DFT results

Calculations on rhombohedral VHfCN (R3m, #160) with PET-MAD-S 1.6 (machine-learned potential) yield a volume of 10.4 Å3/atom.
Calculations on tetragonal Ti$_{4}$Ru$_{5}$Al (P4/mmm, #123) with r2SCAN meta-GGA yield a unit-cell edge length a of 3.059 Å, a c lattice constant of 15.21 Å, a calculated density of 8.442 g cm⁻³, an average distance from each atom to its closest neighbor of 2.623 Å, a minimum first-shell coordination distance d$_{min}$ of Ru of 2.600 Å and a longest center-to-vertex distance in the Ru coordination polyhedron of 2.695 Å.
With BEEF-vdW, we obtain for cubic LaGe (lanthanum monogermanide) (F$\bar{4}$3m, #216) (remark: doubtful: it includes the strain energy of another functional's geometry) a formation energy of -0.05 eV/atom.
With PET-MAD-S 1.6 (machine-learned potential), we obtain for rhombohedral Sb$_{2}$Al$_{5}$P$_{4}$As$_{3}$ (R3m, #160) (remark: without LO-TO splitting) a highest Γ-point phonon frequency of 442 cm^-1.
Calculations on rhombohedral CrPt$_{2}$Al$_{4}$ (R$\bar{3}$m, #166) with PBEsol+SOC yield an electronic density of states near the Fermi level (within about 0.4 eV) of 0.230 states/eV per atom, a largest atomic spin magnetic moment of 2.816 μ_B and a largest magnitude of the atomic orbital moment μ$_{L}$ of 0.035 μ_B.
With r2SCAN meta-GGA, we obtain for tetragonal Rh$_{5}$Ni$_{3}$ (I$\bar{4}$m2, #119) (remark: doubtful) a volume of 12.8 Å3/atom.
With r2SCAN meta-GGA, we obtain for tetragonal Al$_{2}$Zr$_{2}$TeSe (P4mm, #99) (+1% biaxial strain in the (110) plane) an out-of-plane strain ε$_{⊥}$ for the (110) orientation of -1.562 %.
Calculations on cubic Hf$_{2}$Zr$_{6}$ON (Fm$\bar{3}$m, #225) (+1% uniaxial strain along [110], other dimensions held) with SevenNet-0 (machine-learned potential) yield a total energy per atom referenced to zero strain of 1.189 meV per atom and a uniaxial stress σ (positive in tension) of 2.009 GPa.
With DFT-LDA, we obtain for Be2Ge2P3As (C2) a hole conductivity effective mass (directional harmonic mean) of 0.240 m_e.
With MACE-MPA-0 (machine-learned potential), we obtain for tetragonal Sr$_{4}$Sn$_{3}$O$_{10}$ (I4/mmm, #139) a Hill shear modulus of 74.68 GPa, an isotropic Young's modulus in the Voigt–Reuss–Hill (VRH) scheme of 188.0 GPa, a c$_{11}$ of 245.5 GPa, a c$_{12}$ of 61.04 GPa, a c$_{13}$ of 76.52 GPa and a c$_{33}$ of 249.6 GPa.
With vdW-DF3-opt1, we obtain for CsCl-type lead sulfide (at 6 GPa) (remark: doubtful) an electronic density of states near the Fermi level (within about 0.2 eV) of 0.368 states/eV per atom.
With MACE-MPA-0 (machine-learned potential), we obtain for Fe2InSi (P4/mmm) a formation energy of -0.05 eV/atom.
With DFT-LDA, we obtain for tetragonal MgAg$_{2}$SiSe$_{4}$ (I$\bar{4}$2m, #121) a volume of 23.9 Å3/atom.
Calculations on ZrP12 (Fm-3m) with r2SCAN meta-GGA yield a formation energy of 0.80 eV/atom.
With DFT (PBEsol), we obtain for hexagonal Mg$_{2}$NiAl (P6$_{3}$/mmc, #194) (+1.5% uniaxial strain along [1-100]) a calculated band gap of 0.00 eV.
With DFT (PBEsol), we obtain for tetragonal ordered InP$_{0.5}$As$_{0.5}$ (P4/mmm, #123) a bulk modulus of 78 GPa.
Calculations on monoclinic Sr$_{2}$WAgO$_{6}$ (C2/m, #12) with r2SCAN meta-GGA yield a minimum first-shell coordination distance d$_{min}$ of Sr of 2.451 Å and a longest center-to-vertex distance in the Sr coordination polyhedron of 2.870 Å.
Calculations on hexagonal Cu$_{6}$InSn (P$\bar{6}$m2, #187) with DFT (PBEsol) yield a formation energy of -0.01 eV/atom.
Calculations on monoclinic YScAl$_{4}$N$_{6}$ (Pm, #6) (-1.2% uniaxial strain along [001]) with HSEsol yield a calculated band gap of 2.34 eV.
With DFT-LDA, we obtain for monoclinic MnGeSe$_{4}$ (C2/m, #12) (spins ferromagnetic) a magnetic moment of 0.41 μB/atom.
With DFT (PBEsol), we obtain for tetragonal MgPt$_{2}$Al (P4/mmm, #123) a Θ$_{D}$ (elastic) of 319.7 K.
Calculations on CdTiO3 (I4/mcm) with WC yield a calculated minimum direct band gap of 1.775 eV. Experimentally, CdTiO3 (Pnma) has a band gap of 2.8 eV (powder, diffuse reflectance).
Calculations on VCu8 (I4/mmm) with PET-OMat-S (machine-learned potential) yield a volume of 12.2 Å3/atom.
With mBEEF, we obtain for CdSiCl6 (R-3) a hole conductivity effective mass (directional harmonic mean) of 2.283 m_e.
Calculations on tetragonal Hf$_{4}$FeZn (P4/mmm, #123) with DFT (PBEsol) yield a formation energy of -0.18 eV/atom.
Calculations on hexagonal CaCdPH (P6$_{3}$mc, #186) with r2SCAN meta-GGA yield a hole conductivity effective mass (directional harmonic mean) of 0.646 m_e.
With HSE06 hybrid DFT, we obtain for rhombohedral FeZnPb$_{2}$O$_{6}$ (R3, #146) (+1.5% uniaxial strain along [0001]) a magnetic moment of 0.40 μB/atom.
Calculations on Cd2Mn2SSe3 (P1) (+2.4% uniaxial strain along [001]) with r2SCAN meta-GGA yield a magnetic moment of 0.00 μB/atom.
With r2SCAN meta-GGA, we obtain for rhombohedral Co$_{2}$NiAl$_{5}$ (R$\bar{3}$m, #166) (at 4.5 GPa) a magnetic moment of 0.46 μB/atom.
With WC, we obtain for AlB2-type HfB2 (P6/mmm) (+1% uniaxial strain along [0001]) an electronic density of states near the Fermi level (within about 0.2 eV) of 0.102 states/eV per atom.
With DD-r2SCANH, we obtain for PbH4 (C2/c) (at 2 GPa) a calculated band gap of 5.60 eV.
Calculations on VAu2 (P6/mmm) (on the lattice of NbAu2) with optB86b-vdW yield a calculated band gap of 0.00 eV.